DFT results

Task: estimate the PW91 result for cubic sodium sulfide (-3% equibiaxial strain in (110)).
Answer: V/N 23 Å3/atom
As measured, unstrained Na2S (Fm-3m) has a volume of 23.39 Å³/atom (diffraction).